Simulation summary

Calculations on wurtz-stannite Cu2FeSiS4 (spins up-down-up-down) with TM yield a largest atomic spin magnetic moment of 3.115 Bohr magnetons and an energy referenced to the calculation started from parallel spins of -8.907 meV per Fe atom. When Cu2FeSiS4 (Pmn21) is measured, the ordered moment is 2.9 μB (for Fe, give or take 0.1, at 2 K, by neutron diffraction, on a powder). With DFT-HSE06, we obtain for Cs2FeBrF6 (No. 139) (spins alternating (001) planes) a largest atomic spin magnetic moment of 4.318 Bohr magnetons. With TASK, we obtain for NaAgMnH6 (F-43m) a largest atomic spin magnetic moment of 3.255 Bohr magnetons. With DFT-HSE06, we obtain for Li2USe3 (C2/m) a largest atomic spin magnetic moment of 1.996 Bohr magnetons. Calculations on LiFeBr2I2 (C2) with HISS yield a largest atomic spin magnetic moment of 4.034 Bohr magnetons. Calculations on Ag5RhPt2 (No. 156) with r2SCAN-L (remark: doubtful) yield a largest atomic spin magnetic moment of 0.266 Bohr magnetons. Calculations on C4H12Br2CuN20 (No. 104) (on the lattice of C4H12Cl2CuN20) with HSE06+D3(BJ) yield a largest atomic spin magnetic moment of 0.759 Bohr magnetons. With DFT-PBEsol, we obtain for Cs2MnF4 (No. 69) a largest atomic spin magnetic moment of 4.392 Bohr magnetons. Calculations on Sn2NiF6 (No. 147) (spins alternating (0001) planes) with r2SCAN+rVV10 yield a largest atomic spin magnetic moment of 1.748 Bohr magnetons and a total energy relative to the FM-initialised calculation of -0.06 meV per Ni atom. Calculations on FePd3 (No. 59) (spins up-up-down-down) with DFT-r2SCAN yield a largest atomic spin magnetic moment of 3.527 Bohr magnetons and an energy referenced to the calculation started from parallel spins of 121.9 meV per Fe atom. When FePd3 (Cu3Au type, Pm-3m) is measured, the ordered moment is 3.1 μB (for Fe, atomically ordered, neutron diffraction). With DFT-r2SCAN, we obtain for KNaMnH6 (I-4m2) a largest atomic spin magnetic moment of 2.413 Bohr magnetons. With DD-r2SCANH, we obtain for Na2AuCoO4 (No. 6) (at 6 GPa) a largest atomic spin magnetic moment of 1.803 Bohr magnetons. With BEEF-vdW, we obtain for CaBi3Fe3TiO12 (No. 146) a largest atomic spin magnetic moment of 3.977 Bohr magnetons. Calculations on CoCd (No. 191) (spins up-up-down) with BLYP yield a largest atomic spin magnetic moment of 1.108 Bohr magnetons and an energy referenced to the solution from a parallel initial spin alignment of 170.5 meV per Co atom. Calculations on cubic FeBiO3 with DFT-r2SCAN (remark: not the ground state) yield a largest atomic spin magnetic moment of 3.887 Bohr magnetons. Experiment gives FeBiO3 (R3c) an ordered moment of 3.8 μB (for Fe, approximate). Calculations on MoSbF6 (R-3) with TASK yield a largest atomic spin magnetic moment of 2.720 Bohr magnetons. With DFT-r2SCAN, we obtain for LiIrF6 (No. 166) a largest atomic spin magnetic moment of 1.300 Bohr magnetons. With DFT-r2SCAN, we obtain for SrCu3Ge4O12 (Im-3) a largest atomic spin magnetic moment of 0.660 Bohr magnetons. With LDA (VWN), we obtain for rutile VO2 (No. 136) (spins parallel) a largest atomic spin magnetic moment of 0.787 Bohr magnetons. With DFT (LDA), we obtain for C10H8Cl2CuI2N2 (No. 2) (+1.5% uniaxial strain along [100]) a largest atomic spin magnetic moment of 0.492 Bohr magnetons. Calculations on CdCr2VO6 (No. 146) (+2% uniaxial strain along [11-20]) with DFT-r2SCAN yield a largest atomic spin magnetic moment of 2.576 Bohr magnetons and a σ (uniaxial, tension positive) of 2.940 GPa. Calculations on Ag2MnSiS4 (No. 121) (spins up-up-down) with DFT-r2SCAN yield a largest atomic spin magnetic moment of 4.234 Bohr magnetons and a ΔE vs. the calculation with initially parallel spins of -4.002 meV per Mn atom. With DFT-PBEsol, we obtain for Mg7MnO8 (No. 123) (+1% uniaxial strain along [110], other dimensions held) a largest atomic spin magnetic moment of 4.373 Bohr magnetons, a strain-induced change in total energy of 0.824 meV/atom and a σ (uniaxial, tension positive) of 3.163 GPa. Calculations on Eu2H3Cl (No. 164) (+2.4% biaxial strain in the (0001) plane) with GAM yield a largest atomic spin magnetic moment of 6.764 Bohr magnetons, a strain-induced change in total energy of 4.769 meV/atom and an average in-plane stress (tensile positive) of 2.001 GPa. Calculations on C10H22MnN4O16P4 (No. 2) (at 2.5 GPa) with DFT-HSE06 yield a largest atomic spin magnetic moment of 4.404 Bohr magnetons. Calculations on ScVO3 (No. 62) (+1% uniaxial strain along [010]) with DFT-PBEsol yield a largest atomic spin magnetic moment of 1.509 Bohr magnetons, a strain-induced change in total energy of 0.575 meV/atom and a σ (uniaxial, tension positive) of 1.819 GPa. With rVV10, we obtain for Fe2P2N3Br3 (P1) a largest atomic spin magnetic moment of 2.826 Bohr magnetons. Calculations on RbFeCl3 (No. 221) (+0.75% uniaxial strain along [001]) with DFT-PBEsol yield a largest atomic spin magnetic moment of 3.223 Bohr magnetons, a strain-induced change in total energy of 0.082 meV/atom and a σ (uniaxial, tension positive) of 0.373 GPa. As measured, unstrained RbFeCl3 (P63/mmc) has an ordered moment of 2 μB (for Fe, 1.6 K, neutron powder diffraction). With DFT-HSE06, we obtain for Eu2MnH6 (No. 164) (on the lattice of Eu2MgH6) a largest atomic spin magnetic moment of 6.827 Bohr magnetons. With TM, we obtain for 2H delafossite CuCrO2 (+1.5% biaxial strain in the (0001) plane) a largest atomic spin magnetic moment of 2.831 Bohr magnetons. As measured, unstrained CuCrO2 (R-3m) has an ordered moment of 2.8 μB (single crystal, for Cr, 5 K, neutron diffraction). Calculations on a two-dimensional crystal of AmOBr with DFT-r2SCAN yield a largest atomic spin magnetic moment of 5.421 Bohr magnetons. Calculations on LaNiO2 (P4/mmm) with DFT-PBEsol (remark: doubtful) yield a largest atomic spin magnetic moment of 0.119 Bohr magnetons.